[MACE-MPA-0 (machine-learned potential)] BeHgMg2Se4 [R3m, no. 160] (remark: without LO-TO splitting): highest zone-center phonon frequency = 512 cm-1
[PET-OMAD-S (machine-learned potential)] Ti2ZnSb3 [P-4m2, no. 115] (remark: without LO-TO splitting): highest zone-center phonon frequency = 252 cm-1
[PBEsol] SrCu2S2 [I4/mmm] (remark: without LO-TO splitting): highest zone-center phonon frequency = 307 cm-1
[PET-OMAD-S (machine-learned potential)] TaNbCu3Ru3 [P4mm, no. 99] (remark: without LO-TO splitting): highest zone-center phonon frequency = 231 cm-1
[HSE06] Y2Ga [I4/mmm, no. 139] (remark: without LO-TO splitting): highest zone-center phonon frequency = 155 cm-1
[PBEsol] 2H-SiGe (remark: without LO-TO splitting): highest zone-center phonon frequency = 405 cm-1; vs measured: Si0.5Ge0.5 (diamond-type random alloy, Fd-3m): highest zone-centre phonon = 490 cm⁻¹ (film, 300 K, Raman scattering)
[PET-MAD-S 1.6 (machine-learned potential)] beta-MoGe2, under +3% shear between [001] and [100] (remark: without LO-TO splitting): highest zone-center phonon frequency = 253 cm-1
[MACE-MPA-0 (machine-learned potential)] Sc3Pd2Pt [P4/mmm, no. 123] (remark: without LO-TO splitting): highest zone-center phonon frequency = 215 cm-1
[MACE-MPA-0 (machine-learned potential)] YAlPAs [P3m1, no. 156] (remark: without LO-TO splitting): highest zone-center phonon frequency = 394 cm-1
[GFN1-xTB (tight binding)] Ga3Al2As4Sb [R3m, no. 160] (remark: without LO-TO splitting): highest zone-center phonon frequency = 342 cm-1
[r2SCAN] In4P3Bi [P-43m] (remark: without LO-TO splitting): highest zone-center phonon frequency = 291 cm-1
[PBEsol] LiBaBi [P63/mmc] (remark: without LO-TO splitting): highest zone-center phonon frequency = 319 cm-1
[r2SCAN+D3(BJ)] PoSe2 [C2/m, no. 12] (remark: without LO-TO splitting): highest zone-center phonon frequency = 208 cm-1
[r2SCAN] B2 RhAl [Pm-3m, no. 221], under biaxial strain of -1% in the (111) plane (remark: without LO-TO splitting): highest zone-center phonon frequency = 306 cm-1
[HSE06] RuPt2Zn [I-4m2, no. 119] (remark: without LO-TO splitting): highest zone-center phonon frequency = 222 cm-1
[PBEsol] BaTaNbO6 [Cm, no. 8], under uniaxial strain of -0.75% in the [001] direction (remark: without LO-TO splitting): highest zone-center phonon frequency = 836 cm-1